Simulation summary

compound & symmetry & system & functional & remark & top zone-centre optical mode [cm-1] & experiment \\
\hline
cadmium monosulfide & P3121 & - & HSE & doubtful; without LO-TO splitting & 299 & CdS (F-43m): highest zone-centre phonon 246 cm⁻¹ (film, 4.1 nm, 100 K, in situ resonant Raman) \\
intermetallic Ba2Au3Ga & Pmm2 & - & GGA-PBEsol & without LO-TO splitting & 180 & - \\
calcium cadmium aluminum selenide CaCd2Al2Se6 & P1 & - & PET-OMAD-S (machine-learned potential) & without LO-TO splitting & 378 & - \\
YBS3 & C2/m & +2.25% biaxial strain in the (001) plane, other dimensions held & HSE & without LO-TO splitting & 682 & - \\
sodium titanium chromium sulfide Na2TiCrS4 & P2/m & - & MACE-MPA-0 (machine-learned potential) & without LO-TO splitting & 306 & - \\
Rb2HfCl2I4 & C2/m & +1% [100] uniaxial strain & HSEsol & without LO-TO splitting & 297 & - \\
MnPd5 & P-62m & - & r²SCAN & not the ground state; without LO-TO splitting & 214 & - \\
wurtzite zinc monosulfide & - & strained +2.25% in shear between [0001] and [1-100] & SG4 & without LO-TO splitting & 336 & unstrained ZnS (F-43m): highest zone-centre phonon 277 cm⁻¹ (Raman scattering at room temperature) \\
Ta2CuRuNi2Ga2 & C222 & in the V2CuRuNi2Ga2 lattice & GGA-PBEsol & without LO-TO splitting & 307 & - \\
PbSi3CGe3 & Pmm2 & +3.6% equibiaxial strain in (100), other strain components zero & GFN1-xTB (tight binding) & without LO-TO splitting & 684 & - \\
BeSe & P42/mnm & +1% uniaxial strain along [001] & r²SCAN & without LO-TO splitting & 560 & BeSe (F-43m): highest zone-centre phonon 501 cm⁻¹ (film, Raman scattering) \\
intermetallic NbRu2 & P-6m2 & - & HSE & without LO-TO splitting & 258 & - \\
Au2HgSiS4 & I-42m & - & r²SCAN & without LO-TO splitting & 476 & - \\
Tl2ZrCl4IBr & Cm & - & GGA-PBEsol & without LO-TO splitting & 306 & - \\
intermetallic Ni2AuAg & Fm-3m & in the Ni2AuSn lattice & GGA-PBEsol & without LO-TO splitting & 195 & - \\
intermetallic BaSrAl4 & Imm2 & - & PET-OMat-S (machine-learned potential) & without LO-TO splitting & 276 & - \\